Calculated properties

[PBE+U] KNaMnO3 (potassium sodium manganese oxide) (Cmcm): formation energy from the elements = -1.85 eV/atom
[DFT (PBE)] CoCuSi2 (cobalt copper silicide) (Pmc21), +2% biaxial strain in the (001) plane: electronic density of states near the Fermi level (within about 0.2 eV) = 0.323 states/eV per atom
[DFT (PBE)] SnGe4STe4 (R3m): calculated smallest direct gap = 0.579 eV
[DFT-LDA] V3PdZn8 (P4/mmm) (remark: not the ground state): electronic density of states near the Fermi level (within about 0.4 eV) = 0.710 states/eV per atom, spin polarization around the Fermi energy = 7.86 %, largest local magnetic moment (spin contribution) = 1.104 μ_B
[DFT-LDA] TaNbP2 (tantalum niobium phosphide) (P-3m1): electronic density of states near the Fermi level (within about 0.2 eV) = 0.505 states/eV per atom
[PBE0@PBE] GeSiO4 (Cmmm), -1.5% uniaxial strain along [100]: calculated bandgap energy = 5.89 eV
[DFT-LDA] Ti-Ta-Nb-Mo compound TiTaNbMo3 (Cmm2): lattice parameter along the a axis = 3.168 Å, b-axis lattice constant = 4.533 Å, cell parameter along the c axis = 13.13 Å, crystallographic density Dx = 10.74 g/cm3, average distance from each atom to its closest neighbor = 2.686 Å
[rev-vdW-DF2] orthorhombic GeS (Pnma): average volume per atom = 20.9 Å3/atom; vs observed: volume 20.48 Å³/atom (diffraction)
[r2SCAN meta-GGA] PbSb (lead antimonide) (P6/mmm): electronic density of states near the Fermi level (within about 0.2 eV) = 0.547 states/eV per atom, ⟨vF⟩ = 13.39 10⁵ m/s
[DFT (PBEsol)] MgZnO2 (Pmc21), +0.8% uniaxial strain along [100]: lattice parameter along the a axis = 3.299 Å, b-axis lattice constant = 5.594 Å, cell parameter along the c axis = 5.149 Å, crystallographic density Dx = 4.253 g/cm3, average distance from each atom to its closest neighbor = 1.970 Å, d_min(O–first shell) = 1.965 Å
[DFT (PBEsol)] NaCl-type SrTe, +1% uniaxial strain along [111]: calculated bandgap energy = 1.57 eV; vs observed: unstrained SrTe (Fm-3m): smallest direct gap 3.6 eV (optical spectroscopy)
[r2SCAN meta-GGA] Hf3N2O3 (Cmcm): average volume per atom = 13.9 Å3/atom
[SevenNet-l3i5 (machine-learned potential)] Ba4Cu2P3Cl3 (C2/m) (remark: doubtful: it relaxed to a cell whose proportions differ from the given one's by over 8%): bulk elastic modulus = 19 GPa
[DFT (PBEsol)] Ta2O5 (Pmm2), +1% biaxial strain in the (001) plane: lattice parameter along the a axis = 3.873 Å, b-axis lattice constant = 7.383 Å, cell parameter along the c axis = 6.151 Å, crystallographic density Dx = 8.345 g/cm3, average distance from each atom to its closest neighbor = 1.943 Å, d_min(Ta–first shell) = 1.926 Å; vs observed: unstrained Ta2O5 (phase not stated): density 8.02 g/cm³
[PBE0@PBE] NaBiSe2 (sodium bismuth selenide) (R-3m), on the lattice of AgBiSe2: calculated bandgap energy = 2.02 eV
[SevenNet-0 (machine-learned potential)] Mg3ZnSe4 (magnesium zinc selenide) (Pm-3m): average volume per atom = 20.7 Å3/atom
[PW91] HfNb2WN2 (P4mm): electronic density of states near the Fermi level (within about 0.2 eV) = 0.789 states/eV per atom
[SevenNet-l3i5 (machine-learned potential)] NaYZr2O6 (sodium yttrium zirconium oxide) (Pmm2): bulk elastic modulus = 84 GPa
[PET-OMAD-S (machine-learned potential)] Hf4CN2 (Cmme) (remark: without LO-TO splitting): ω_max(Γ) = 631 cm^-1
[SevenNet-0 (machine-learned potential)] Ru-Ni-Cu-Al compound RuNiCuAl (P4mm) (remark: doubtful: it relaxed to a cell whose proportions differ from the given one's by over 8%): lowest optical-branch frequency at the BZ center (negative for an imaginary mode) = 118.8 cm^-1
[LDA (VWN)] Pt-Mn compound PtMn (R-3m) (remark: not the ground state): electronic density of states near the Fermi level (within about 0.2 eV) = 1.197 states/eV per atom, ⟨vF⟩ = 3.321 10⁵ m/s, spin polarization around the Fermi energy = 13.98 %, largest local magnetic moment (spin contribution) = 3.417 μ_B; vs observed: PtMn (P4/mmm): ordered moment 4.3 μB (powder, for Mn, 295 K, neutron diffraction)
[DFT (PBEsol)] cubic WO3, +1% biaxial strain in the (001) plane, other dimensions held (remark: doubtful): electron effective mass = 0.23 m₀; vs observed: unstrained WO3 (P21/c): electron mass 0.9 m_e (298 K, approximate value)
[GFN1-xTB (tight binding)] zinc-blende CuCl, +1.5% uniaxial strain along [110]: lowest optical-branch frequency at the BZ center (negative for an imaginary mode) = 214.0 cm^-1
[DFT (PBEsol)] ScAlN2 (scandium aluminum nitride) (P3m1): average volume per atom = 12.2 Å3/atom
[DFT (PBEsol)] VNbO4 (vanadium niobium oxide) (Cmmm), -1.2% uniaxial strain along [100]: longest center-to-vertex distance in the V coordination polyhedron = 1.978 Å, mean transverse normal strain = 0.251 %
[RPBE] 3C-SiC (F-43m), +2.4% uniaxial strain along [001]: calculated bandgap energy = 1.25 eV; vs observed: unstrained SiC (F-43m): band gap 2.3 eV
[DFT (PBE)] tetragonal BaTiO3 (P4mm), at 7.5 GPa (remark: doubtful): hole eff. mass (directional harmonic avg.) = 1.138 m₀
[DFT (PBEsol)] PbSrSn2O6 (P-6m2): calculated smallest direct gap = 2.516 eV
[PBE+U] Y3CrO6 (yttrium chromium oxide) (Cmc21): average volume per atom = 13.3 Å3/atom
[PBE+D3(BJ)] MoTaS2Se2 (P3m1): electronic density of states near the Fermi level (within about 0.4 eV) = 0.342 states/eV per atom
[DFT (PBEsol)] In4Al2As3Sb3 (P3m1): lattice parameter along the a axis = 4.377 Å, cell parameter along the c axis = 21.41 Å, crystallographic density Dx = 5.157 g/cm3, average distance from each atom to its closest neighbor = 2.630 Å, d_min(Sb–first shell) = 2.662 Å, longest center-to-vertex distance in the Sb coordination polyhedron = 2.833 Å
[DFT (PBE)] stishovite (SiO2): lattice parameter along the a axis = 4.238 Å, cell parameter along the c axis = 2.691 Å, crystallographic density Dx = 4.128 g/cm3, average distance from each atom to its closest neighbor = 1.774 Å; vs observed: a = 4.179, c = 2.665 Å (stishovite, 298 K, X-ray diffraction), density 4.3 g/cm³ (stishovite)